At the rev-vdW-DF2 level, Be (#194) shows a volume of 8 Å³ per atom. When it is measured, the volume is 8.11 Å³/atom (diffraction).

At the r2SCAN+D3 level, AlB2-type B2Lu shows a volume of 11 Å³ per atom. Experimentally, B2Lu (P6/mmm) has a volume of 11.26 Å³/atom (diffraction).